Within PBEsol, monoclinic HfZrSn2Se8 (C2, #5) (-3% biaxial strain in the (010) plane) (remark: doubtful) is found to have a hole mass (harmonic mean over directions) of 0.642 m_e.

rhombohedral Pb2ZrNbO6 (R3m, #160) was studied in r2SCAN, where its calculated band gap equals 0.00 eV.

Within PBEsol, tetragonal Sr2TiSnO6 (I4/m, #87) (on the lattice of Sr2HfSnO6) is found to have a mean electron mass of 0.54 electron masses.

PdAuSn4Sb4 (C222) was studied in PBE, where its volume equals 26.6 Å³ per atom.

Within HSE06, tetragonal Pb2ScTaO6 (lead scandium tantalum oxide) (P4/mmm, #123) is found to have a calculated smallest direct gap of 3.169 eV.

Within rSCAN, Ag3In (P-3m1) is found to have a density of states within about 0.2 eV of the Fermi level of 0.276 states/eV per atom and a mean Fermi velocity of 11.34 10⁵ m/s.

KLi2CuO2 (I4mm) was studied in MACE-MPA-0 (machine-learned potential), where its volume equals 13.6 Å³ per atom.

tetragonal ZrVN2 (P4/mmm, #123) was studied in MACE-MPA-0 (machine-learned potential) (remark: not the ground state), where its energy of formation equals -1.30 eV per atom.

cubic FeAl (iron monoaluminide) (Pm-3m, #221) (+0.8% biaxial strain in the (001) plane) was studied in r2SCAN, where its net moment equals 0.96 μB per atom.

half-Heusler ZrCoBi (-0.5% uniaxial strain along [001]) was studied in PBE, where its lowest optical phonon at the zone centre (negative if imaginary) equals 170.8 cm⁻¹.

tetragonal Ni6SbTe2 (I4mm, #107) (+1.12% shear strain between [001] and [100]) was studied in PBEsol, where its density of states within about 0.2 eV of the Fermi level equals 0.706 states/eV per atom, its energy relative to the unstrained cell equals 0.340 meV/atom and its shear stress equals 0.647 GPa.

Within Tersoff (force field), SiGe (I-4m2) is found to have a volume of 21.3 Å³ per atom.

monoclinic Li4Nb3Mn3Te2O16 (Cm, #8) (+2.4% uniaxial strain along [010]) was studied in r2SCAN (remark: not the ground state), where its largest spin moment on one atom equals 4.095 μB, its energy relative to the unstrained cell equals 3.600 meV/atom and its uniaxial stress, positive in tension equals 3.765 GPa.

WC-type niobium(III) nitride (P-6m2, #187) (-1.5% biaxial strain in the (0001) plane) was studied in PET-MAD-S 1.6 (machine-learned potential), where its volume equals 10.7 Å³ per atom. Experimentally, unstrained NbN (P-6m2) has a volume of 10.44 Å³/atom (diffraction).

Within PET-MAD-S 1.6 (machine-learned potential), tetragonal BaSnZr2O6 (P4/mmm, #123) is found to have a volume of 14.6 Å³ per atom.

triclinic Si2As3PO14 (P1, #1) was studied in RPBE, where its mean electron mass equals 0.50 electron masses.